GdNdO₂ (space group R-3m, rhombohedral)
functional: DFT (PBEsol)
average volume per atom: 15 Å^3/atom

Co₃SiGe₃ (space group Cm, monoclinic)
functional: HSE06 hybrid DFT
average volume per atom: 13 Å^3/atom

Ni₂AsSe₂ (space group P6₃/mmc, hexagonal)
functional: rev-vdW-DF2
average volume per atom: 17 Å^3/atom

Zr₃Ti₂Pt (space group Cmmm, orthorhombic)
functional: r2SCAN meta-GGA
average volume per atom: 19 Å^3/atom

Nb3Mo2CrC4N2 (space group C2/m)
functional: DFT (PBEsol)
remark: not the ground state; doubtful
average volume per atom: 10 Å^3/atom

Pb4Cd2TeSSe4 (space group C2)
functional: PET-OMAD-S (machine-learned potential)
average volume per atom: 27 Å^3/atom

cerium gallate (space group Pnma, orthorhombic)
functional: SevenNet-l3i5 (machine-learned potential)
average volume per atom: 12 Å^3/atom

Ni₅Cu₆ (space group C2/m, monoclinic)
functional: SevenNet-0 (machine-learned potential)
average volume per atom: 11 Å^3/atom

cobalt distannide (space group I4/mcm, tetragonal)
functional: DFT-LDA
average volume per atom: 17 Å^3/atom
observed: volume 18.42 Å³/atom (diffraction)

SbSeCl (space group P2₁/m, monoclinic)
functional: rVV10
average volume per atom: 29 Å^3/atom

TiV₂N (space group P4/nmm, tetragonal)
functional: GFN1-xTB (tight binding)
average volume per atom: 11 Å^3/atom

TlTaF₆ (space group Fm-3m, cubic)
functional: DFT (PBEsol)
average volume per atom: 26 Å^3/atom

BaCu₂InSe₂S₂ (space group Fmm2, orthorhombic)
functional: DFT (PBEsol)
average volume per atom: 23 Å^3/atom

Ag₂In₃Sn₃ (space group C222, orthorhombic)
functional: HSEsol
average volume per atom: 23 Å^3/atom

NbV5MoMn (space group Amm2)
functional: r2SCAN meta-GGA
average volume per atom: 14 Å^3/atom

CsRbIn2As2O (space group Cm)
functional: DFT (PBEsol)
average volume per atom: 28 Å^3/atom